Calculated properties

| Formula | Space group | Case | Method | Result | experiment |
|---|---|---|---|---|---|
| tetragonal InGa2Sb3 | I-4m2, no. 119 | -1.2% equibiaxial strain in (100) | r2SCAN meta-GGA | lowest optical phonon at the zone centre (negative if imaginary) 43.84 cm⁻¹ | - |
| hexagonal Ta6AlSiC4 | P-6m2, no. 187 | - | optB88-vdW | density of states within about 0.4 eV of the Fermi level 0.338 states/eV per atom | - |
| Na2ClBr | P4/mmm | - | MACE-MPA-0 (machine-learned potential) | elastic constant C11 69.43 GPa; elastic constant C12 -2.39 GPa; elastic constant C13 -2.22 GPa; elastic constant C33 70.37 GPa; elastic constant C44 -6.65 GPa | - |
| cubic ordered InP0.5As0.5 | F-43m, no. 216 | -2.4% (001) biaxial strain, out-of-plane dimension fixed | DFT (PBEsol) | mean distance to the nearest neighbour 2.529 Å; shortest distance from As to its first shell of neighbours 2.557 Å; longest distance from As to its first shell of neighbours 2.576 Å | - |
| monoclinic ordered GaTe0.25Se0.5S0.25 | Cm, no. 8 | - | revPBE | volume 26.8 Å³/atom | - |
| In3B4N7 | Cm | at 2 GPa | LAK | hole mass (harmonic mean over directions) 1.487 m_e | - |
| L12 TiPd3 | Pm-3m, no. 221 | - | r2SCAN meta-GGA | volume 14.8 Å³/atom | volume 13.94 Å³/atom (diffraction) |
| rhombohedral TiTaNb2Co8 | R3m, no. 160 | - | r²SCAN+rVV10 | density of states within about 0.4 eV of the Fermi level 1.351 states/eV per atom | - |
| monoclinic Pt2PdNiGe4 | Pm, no. 6 | - | DFT (PBEsol) | volume 15.4 Å³/atom | - |
| InGa2AlAs4 | Cm | - | DFT (PBE) | calculated smallest direct gap 0.223 eV | - |
| Tl2Hf2MnF14 | C2/m | - | PBE+U | calculated gap between filled and empty bands at the mesh's k-points, which can be wider than the band gap (0 if under 0.1 eV) 0.21 eV | - |
| hexagonal MnSTe | P-6m2, no. 187 | fixed ReSTe cell | r2SCAN meta-GGA | calculated band gap 0.00 eV | - |